BEEF-vdW run on ZnV2O4 in Fd-3m (remark: not the ground state) finished: density of electronic states g(E) within roughly 0.4 eV on either side of the Fermi level = 0.591 states/eV per atom, spin polarization near EF = 88.63 %, largest atomic spin magnetic moment = 1.812 Bohr magnetons; vs experiment: ordered moment = 0.65 μB (for V, in the slightly tetragonal phase below 51 K, at 1.8 K, by neutron diffraction, on a powder)
HSE run on Ti4CrN5 in R-3m, O substituting for N (site 3 of 3), 20% O finished: density of electronic states g(E) within roughly 0.4 eV on either side of the Fermi level = 0.262 states/eV per atom, spin polarization near EF = 0.25 %, total spin magnetic moment of the cell = 3.088 Bohr magnetons, largest atomic spin magnetic moment = 2.590 Bohr magnetons
r²SCAN run on Sc6OsTe2 in P-62m, P substituting for Te, 1 in 6 finished: density of electronic states g(E) within roughly 0.4 eV on either side of the Fermi level = 0.816 states/eV per atom
LAK run on Mg2Pt3Si in R-3m, Pb substituting for Mg, 1 in 8 finished: density of electronic states g(E) within roughly 0.4 eV on either side of the Fermi level = 0.306 states/eV per atom
GGA-PBEsol run on Fe2W3MnB4 in #38 finished: density of electronic states g(E) within roughly 0.4 eV on either side of the Fermi level = 0.613 states/eV per atom, spin polarization near EF = -21.41 %, largest atomic spin magnetic moment = 1.853 Bohr magnetons, energy relative to the composition-weighted average of Mn2FeB2 and W2FeB2 in their P4/mbm forms = 6.713 meV per atom
LDA run on Nb5TiGe3 in #146 finished: density of electronic states g(E) within roughly 0.4 eV on either side of the Fermi level = 0.606 states/eV per atom
LDA run on MoTi2ZrN2 in #10, C substitutional on N (next to 4 Ti and 2 Zr), 1 out of 8 finished: density of electronic states g(E) within roughly 0.4 eV on either side of the Fermi level = 0.563 states/eV per atom
HSE run on W2VGeSi5 in #107 finished: density of electronic states g(E) within roughly 0.4 eV on either side of the Fermi level = 0.202 states/eV per atom
r²SCAN+D3(BJ) run on SrSiS3 in #221 finished: density of electronic states g(E) within roughly 0.4 eV on either side of the Fermi level = 0.366 states/eV per atom
GGA-PBEsol run on ZrSiP2 in #6, Sn substitutional on Si, Sn doping level: 14.3% finished: density of electronic states g(E) within roughly 0.4 eV on either side of the Fermi level = 0.087 states/eV per atom
r²SCAN run on Sn3InTe4 in #123 finished: density of electronic states g(E) within roughly 0.4 eV on either side of the Fermi level = 0.241 states/eV per atom
GGA-PBEsol run on CaZn in P63/mmc finished: density of electronic states g(E) within roughly 0.4 eV on either side of the Fermi level = 0.754 states/eV per atom
r²SCAN+rVV10 run on CoNi2AgAl4 in P4/mmm finished: density of electronic states g(E) within roughly 0.4 eV on either side of the Fermi level = 0.320 states/eV per atom, spin polarization near EF = -15.21 %, largest atomic spin magnetic moment = 1.085 Bohr magnetons
GGA-PBEsol run on Au2In3Sn in P-4m2, neutral In-on-Au antisite, 24-atom cell finished: density of electronic states g(E) within roughly 0.4 eV on either side of the Fermi level = 0.350 states/eV per atom
GGA-PBEsol run on Ni2In3 in P-3m1, Na substituting for In (11-fold site), 1 in 27 finished: density of electronic states g(E) within roughly 0.4 eV on either side of the Fermi level = 0.355 states/eV per atom
r²SCAN run on EuSeO3Cl in #62, neutral Se on the Cl site, 24-site supercell finished: density of electronic states g(E) within roughly 0.4 eV on either side of the Fermi level = 0.366 states/eV per atom, spin polarization near EF = 97.10 %, total spin magnetic moment of the cell = 23 Bohr magnetons, largest atomic spin magnetic moment = 6.111 Bohr magnetons
r²SCAN run on MoSi3C4 in Pmm2, neutral Si vacancy (site 2 of 2), 32-atom cell finished: density of electronic states g(E) within roughly 0.4 eV on either side of the Fermi level = 0.358 states/eV per atom
N12 run on NiIr3 in #69 finished: density of electronic states g(E) within roughly 0.4 eV on either side of the Fermi level = 1.251 states/eV per atom
r²SCAN+rVV10 run on In3Se4 in #166, Pt substitutional on In (6-fold site), 1 out of 12 finished: density of electronic states g(E) within roughly 0.4 eV on either side of the Fermi level = 0.145 states/eV per atom
r²SCAN run on alpha-Ti in P63/mmc, La substituting for Ti, 1 in 36 finished: density of electronic states g(E) within roughly 0.4 eV on either side of the Fermi level = 1.179 states/eV per atom
GGA-PBEsol run on Mg4Co3IrSn4 in I-42m finished: density of electronic states g(E) within roughly 0.4 eV on either side of the Fermi level = 0.598 states/eV per atom, spin polarization near EF = 4.08 %, Hill shear modulus = 25.66 GPa, polycrystalline Young's modulus (Hill) = 69.60 GPa, highest Γ-point phonon frequency of the simulation cell = 282.2 1/cm, largest atomic spin magnetic moment = 0.338 Bohr magnetons
LDA run on Hf2NbMn3 in P4/mmm finished: density of electronic states g(E) within roughly 0.4 eV on either side of the Fermi level = 1.014 states/eV per atom, spin polarization near EF = -26.76 %, largest atomic spin magnetic moment = 1.223 Bohr magnetons
HSE run on SnIn4Zn3Ba2 in #115, neutral Zn-site vacancy (5-fold site), 30-site supercell finished: density of electronic states g(E) within roughly 0.4 eV on either side of the Fermi level = 0.358 states/eV per atom
GGA-PBEsol run on Al2Pt2LaMg in #164, Cd substitutional on Mg, 1 out of 6 finished: density of electronic states g(E) within roughly 0.4 eV on either side of the Fermi level = 0.565 states/eV per atom